DFT results

GGA-PBEsol run on TaZnBi [I4/mmm, no. 139] finished: stiffness matrix element C33 = 105.0 GPa, stiffness matrix element C44 = 40.89 GPa, VRH Poisson's ratio = 0.322, polycrystalline longitudinal elastic wave velocity v_l = 3.317 km s⁻¹, transverse acoustic velocity v_T in polycrystalline form = 1.699 km s⁻¹, Θ_D (elastic) = 207.6 K
DFT-LDA run on LiCd2GaS4 [I-42m, no. 121] finished: harmonic mean of the directional hole effective masses = 0.434 m_0, arithmetic mean of the Voigt and Reuss shear moduli = 19.53 GPa, Young's modulus (Voigt–Reuss–Hill average) = 52.46 GPa, stiffness matrix element C11 = 71.46 GPa, stiffness matrix element C12 = 44.78 GPa
AM05 run on BaSr2CaSe4 [P2/m, no. 10] finished: E_f = -1.99 eV/atom
PET-OMAD-S (machine-learned potential) run on Zr2Mg [I4/mmm] finished: E_f = -0.01 eV/atom
PET-MAD-S 1.6 (machine-learned potential) run on Hf2ZrGa3Al6 [Fmmm, no. 69], (001) biaxial strain, ε = +0.8% finished: atomic volume = 17.5 Å³/atom
HSE12s run on Ba2PtAu [Amm2, no. 38], at 6 GPa finished: DOS within ~0.2 eV of E_F = 0.526 states/eV per atom, Fermi-surface average of v_F = 5.299 10⁵ m/s
PET-OMAD-S (machine-learned potential) run on SrMgCu2Ga2 [P-3m1, no. 164] (remark: without LO-TO splitting) finished: highest Γ-point phonon frequency = 254 cm^-1
GGA-PBEsol run on Y2MnFe3Al4C2 [Fmmm] finished: polycrystalline longitudinal elastic wave velocity v_l = 7.586 km s⁻¹, transverse acoustic velocity v_T in polycrystalline form = 4.595 km s⁻¹, Θ_D (elastic) = 636.0 K
N12 run on Ca6S5 [C2/m, no. 12] (remark: doubtful) finished: harmonic mean of the directional hole effective masses = 2.162 m_0
DFT-LDA run on Cs2PbF2At2 [I4/mmm, no. 139], at 1.5 GPa finished: atomic volume = 30.5 Å³/atom
HSE run on CsIrS2 [P-3m1, no. 164] finished: computed smallest valence-to-conduction band gap at the same k-point = 2.563 eV
r²SCANh run on MgSnN2 [I-42d, no. 122] finished: computed band gap = 2.17 eV; vs experimental value: MgSnN2 (alloy, Fm-3m): band gap = 2.3 eV
PET-OMat-S (machine-learned potential) run on HfCuAl5 [P4/mmm, no. 123] finished: atomic volume = 16.8 Å³/atom
MACE-MPA-0 (machine-learned potential) run on MgSc2SiO6 [R-3, no. 148] finished: compression modulus = 142 GPa
HSE run on Fe3Ge [Fm-3m], +2.4% uniaxial strain along [111], other dimensions held (remark: without LO-TO splitting) finished: highest Γ-point phonon frequency = 253 cm^-1
SevenNet-l3i5 (machine-learned potential) run on D03 Mn3Ga [Fm-3m] (remark: not the ground state) finished: atomic volume = 12.0 Å³/atom
SevenNet-l3i5 (machine-learned potential) run on PtS [P4_2/m, no. 84], (001) biaxial strain, ε = +1.5% (remark: without LO-TO splitting) finished: highest Γ-point phonon frequency = 414 cm^-1
SOGGA run on Sr2AuP [Fm-3m, no. 225] finished: atomic volume = 25.2 Å³/atom
r²SCAN run on TiPt6Pd [P4/mmm, no. 123], (001) biaxial strain, ε = +1% finished: strain component in the direction normal to (001) = -1.212 %
r²SCAN run on L12 CrPd3 [Pm-3m, no. 221] (remark: not the ground state) finished: E_f = -0.13 eV/atom
HSE run on BaAg2SiSe4 [I-42m, no. 121], (001) biaxial strain, ε = +1% finished: strain component in the direction normal to (001) = -1.373 %
GGA-PBEsol run on Ag2HgSnS3Se [Cm], +1% uniaxial strain along [010] finished: lowest Γ-point phonon frequency excluding acoustic modes (imaginary reported as negative) = 23.18 cm^-1
r²SCAN run on Rb3TaSe2Po2 [Fmm2, no. 42] finished: low-frequency dielectric constant = 7.6
PET-MAD-S 1.6 (machine-learned potential) run on ZnV2O6 [C2], +3.6% shear strain between [010] and [001] (remark: doubtful) finished: energy difference ΔE with respect to the unstrained lattice = 1.993 meV per atom, shear stress = 1.310 GPa